DFT results

compound & symmetry & case & method & remark & result & measured \\
\hline
fluorite-type SiO2 & Fm-3m & - & PET-OMAD-S (machine-learned potential) & - & volume 7.8 Å³ per atom & SiO2 (P3221): volume 12.55 Å³/atom (diffraction) \\
chalcopyrite CdSiP$_{2}$ & - & at 0.5 GPa & DFT-PBEsol & - & volume 20.8 Å³ per atom & - \\
Ti3AlC & Pm-3m & +1.2% biaxial strain in the (001) plane & PET-MAD-S 1.6 (machine-learned potential) & without LO-TO splitting & top optical phonon 685 cm⁻¹ & - \\
Ni$_{4}$Au & R$\bar{3}$m & at 8 GPa & EAM (force field) & without LO-TO splitting & top optical phonon 317 cm⁻¹ & - \\
PdSeO3 & P21/m & -2.4% biaxial strain in the (001) plane & DFT (LDA) & - & calculated smallest direct gap 1.119 eV & - \\
InMnVBr6 & P312 & - & DFT-PBEsol & - & net moment 0.78 μB per atom & - \\
CdSe & R3m & -3% uniaxial strain along [1-100] & DFT-PBEsol & - & energy relative to the unstrained cell 3.319 meV/atom; uniaxial stress, positive in tension -1.213 GPa & - \\
Zn5S3Te2 & Imm2 & - & DFT-PBEsol & - & hole mass (harmonic mean over directions) 0.371 m_e; shear modulus (Hill average) 29.75 GPa; Young's modulus (Hill average) 77.25 GPa; Poisson's ratio (Hill average) 0.298; longitudinal speed of sound in a polycrystal 4.534 km/s & - \\
In2PbI4 & C2/m & - & BEEF-vdW & - & hole mass (harmonic mean over directions) 0.808 m_e & - \\
ZrHfS$_{3}$Se & P3m1 & - & rVV10 & without LO-TO splitting & top optical phonon 322 cm⁻¹ & - \\
KCaScF$_{6}$ & P$\bar{6}$ & - & revTPSS & - & energy of formation -3.63 eV per atom & - \\
Pb7Sn3 & C2/m & +2% biaxial strain in the (001) plane, other dimensions held & DFT-HSE06 & - & calculated band gap 0.00 eV & - \\
ZrGaAl$_{2}$ & I4/mmm & - & SCAN & - & energy of formation -0.55 eV per atom & - \\
ZrSi$_{5}$N$_{8}$ & R$\bar{3}$m & - & DFT-r2SCAN & - & mean electron mass 0.51 electron masses & - \\
IrIn$_{2}$ & I4/mcm & - & DFT-r2SCAN & - & energy of formation -0.23 eV per atom & - \\
SrZn$_{2}$InSi & I4mm & - & DFT-PBEsol & without LO-TO splitting & top optical phonon 296 cm⁻¹ & - \\
CsRbK$_{2}$Cd$_{4}$As$_{4}$ & C2/m & +1.2% uniaxial strain along [001] & DFT-r2SCAN & - & lowest optical phonon at the zone centre (negative if imaginary) 37.46 cm⁻¹ & - \\
β-MgAgSb & P4/nmm & - & DFT-r2SCAN & - & lattice constant a 4.396 Å; lattice constant c 6.889 Å; density 6.334 g/cm³; mean distance to the nearest neighbour 2.890 Å & - \\
MoSi2-type Au$_{2}$Al & - & +0.8% uniaxial strain along [110] & DFT-HSE06 & - & calculated band gap 0.00 eV & unstrained Au2Al (phase not stated): band gap 0 eV (metallic, no gap) \\
Mg4P6As12S & I-43m & - & DFT-r2SCAN & doubtful: two programs disagree under PBEsol & mean electron mass 0.80 electron masses & - \\
PbCdSnS3 & P3m1 & - & DFT-PBEsol & without LO-TO splitting & top optical phonon 242 cm⁻¹ & - \\
CsNaPtH$_{2}$ & R3m & - & WC & - & volume 26.6 Å³ per atom & - \\
FrRb$_{2}$Ag$_{3}$Bi$_{2}$ & R$\bar{3}$m & - & DFT-PBEsol & - & volume 34.7 Å³ per atom & - \\
Sc2GeS & R-3m & - & vdW-DF3-opt1 & - & energy of formation -1.51 eV per atom & - \\